Simulation summary

formula	space group	system	method	theoretical band gap [eV]	experimental value
trigonal Ba2SrSb2	P-3m1, no. 164	-	HSE12	0.92	-
In2Te	Cmcm	at 1 GPa	HSE06	0.00	-
rhombohedral Sr2PtAl	R3m, no. 160	-	HSE06	0.00	-
MoSi2	P4/mmm	on the lattice of FeSi2	PBEsol	0.00	-
trigonal Ta6C	P-31m, no. 162	-	PBEsol	0.00	-
tetragonal CsAgCdS2	I-4m2, no. 119	-	RS-DDH	2.27	CsAgCdS2 (alloy, I4/mmm): band gap 2.42 eV (diffuse reflectance)
tetragonal NpNi2Si2	I4/mmm, no. 139	biaxial ε∥ = +1.5%, (110) plane	r2SCAN	0.00	-
monoclinic Cu4AlInS6	Cm, no. 8	-1% uniaxial deformation along [001]	r2SCAN	0.00	-
hexagonal WC	P-6m2	+1.2% uniaxial strain along [1-100]	HSE06	0.00	unstrained WC (P-6m2): band gap 0 eV (a metal, no gap)
tetragonal VCu2Ge	I4/mmm, no. 139	+2% uniaxial deformation along [110]	SCAN	0.00	-
HI	Pnma	-	PBEsol+D3(BJ)	2.40	-
trigonal CsGeO6Cl	P312, no. 149	-1.6% uniaxial deformation along [11-20]	r2SCAN	2.45	-
trigonal VWS3Se	P3m1, no. 156	external pressure of 8 GPa	MS-PBEl	0.00	-
dimorphite (tetraarsenic trisulfide)	-	biaxial ε∥ = +0.5%, (001) plane	HSE06+D3	2.98	-
MoO3	Cmcm	+2% uniaxial strain along [100], other dimensions held	HSE06	1.09	unstrained MoO3 (Pnma): optical gap 3.05 eV (direct edge, optical spectra)
trigonal Ti2CN	P3m1, no. 156	-	WC	0.00	-
rhombohedral Sn4CdSe2Te3	R3m, no. 160	-	HSE06	0.36	-
triclinic C6H8B2O4	P-1, no. 2	+2.4% equibiaxial strain in (010), other strain components zero	HSE06+D3	4.43	-
monoclinic PdCo2Sn4	C2/m, no. 12	+1.6% equibiaxial strain in (100), other strain components zero	HISS	0.00	-
rhombohedral AgCu2Bi4	R-3m, no. 166	-	HSE06	0.00	-
monoclinic Al2TaNbO8	Cm, no. 8	biaxial ε∥ = -2%, (100) plane	HSE06@PBE	5.80	-
rhombohedral Sb2Se2Te	R3m, no. 160	applied [11-20]–[1-100] shear of +2.25%	HSE06+D3	0.63	-
naquite (iron monosilicide)	-	external pressure of 4 GPa	GLLB-SC	0.37	FeSi (B20, P213) at ambient pressure: band gap 0.06 eV (approximate value)
hexagonal scandium phosphide	P-6m2, no. 187	uniaxial [11-20] strain of +3%, laterally clamped	rSCAN	0.00	unstrained ScP (Fm-3m): band gap 1.1 eV